L10 PdPt; r²SCAN+rVV10; formation energy from the elements -0.03 eV/atom
Bi5 Cu4 S10 (space group C2/m, #12); r²SCAN; formation energy from the elements -0.36 eV/atom
mitrofanovite Pt3Te4; optB86b-vdW; formation energy from the elements -0.35 eV/atom
Ge4 Lu6 O17 (space group P2/c, #13); HSE06; formation energy from the elements -2.88 eV/atom
Cu1 Dy3 S7 Si1 (space group P6_3, #173); r²SCAN+rVV10; formation energy from the elements -1.81 eV/atom
O19 Sr7 W4 (space group C2/m, #12); r²SCANh; formation energy from the elements -2.93 eV/atom
Ba3 Ca1 Pd1 (space group Cm, #8); r²SCAN; formation energy from the elements -0.26 eV/atom
K1 Nd3 Te4 (space group R-3m, #166); r²SCAN+rVV10; formation energy from the elements -1.68 eV/atom
Hg1 In4 P4 S1 (space group Cm, #8); r²SCAN+rVV10; formation energy from the elements -0.34 eV/atom
Al (space group Fm-3m, #225); r²SCAN; formation energy from the elements 0.00 eV/atom
C3 Hf4 (space group C2/m, #12); r²SCAN; formation energy from the elements -0.97 eV/atom
As1 Nb1 O5 (space group P4/n, #85); r²SCAN+rVV10; formation energy from the elements -2.16 eV/atom
B4 Be2 Zr3 (space group C2/m, #12); r²SCAN; formation energy from the elements -0.79 eV/atom
Te3 Tl2 (space group Cc, #9); r²SCAN; formation energy from the elements -0.20 eV/atom; vs observed: Te3 Tl2 (C2/c): formation enthalpy -90.2 kJ/mol (at 298 K, by electromotive force measurements)
Al11 Se16 (space group P-4m2, #115); r²SCAN; formation energy from the elements -0.93 eV/atom
B1 N3 Ti4 (space group Cmcm, #63); r²SCAN; formation energy from the elements -1.68 eV/atom